Calculated properties

With r²SCAN, we obtain for TlCu2Br3 (Cmcm) a volume per atom of 27.2 Å^3/atom.

With r²SCAN, we obtain for ordered Sc0.4In0.2Al0.4N (R3m, #160) a volume per atom of 10.4 Å^3/atom.

With MACE-MPA-0 (machine-learned potential), we obtain for orthorhombic iridium monosilicide a volume per atom of 14.4 Å^3/atom. Experimentally, it has a volume of 13.99 Å³/atom (diffraction).

With PET-OMat-S (machine-learned potential), we obtain for SrTiNi2Zn (Amm2, #38) a volume per atom of 18.8 Å^3/atom.